Computed values

NbMo2CN2 (P-6m2) (+0.5% biaxial strain in the (11-20) plane) was studied in PBEsol, where its mean atomic volume equals 10.3 Å³/atom.
CaSn (Cmcm) was studied in PET-OMat-S (machine-learned potential), where its mean atomic volume equals 30.8 Å³/atom.
Within PBEsol, spinel-type Fe₂AlO₄ (-0.75% biaxial strain in the (111) plane) is found to have a mean atomic volume of 10.0 Å³/atom.
Within PBE+D3(BJ), InAgBrI (P3m1) is found to have a mean atomic volume of 40.4 Å³/atom.
NdMn₂Si₂ (I4/mmm) (+0.75% uniaxial strain along [110]) was studied in PBEsol, where its mean atomic volume equals 15.7 Å³/atom. Experimentally, unstrained NdMn2Si2 (I4/mmm) has a volume of 16.73 Å³/atom (diffraction).
ZnMnTe₂ (Cm) was studied in PBEsol, where its mean atomic volume equals 28.6 Å³/atom.
BaZrAl₈ (C2/m) was studied in PBEsol, where its mean atomic volume equals 20.4 Å³/atom.
Within PBE, Ta₂Nb₂VC₅ (Imm2) is found to have a mean atomic volume of 10.9 Å³/atom.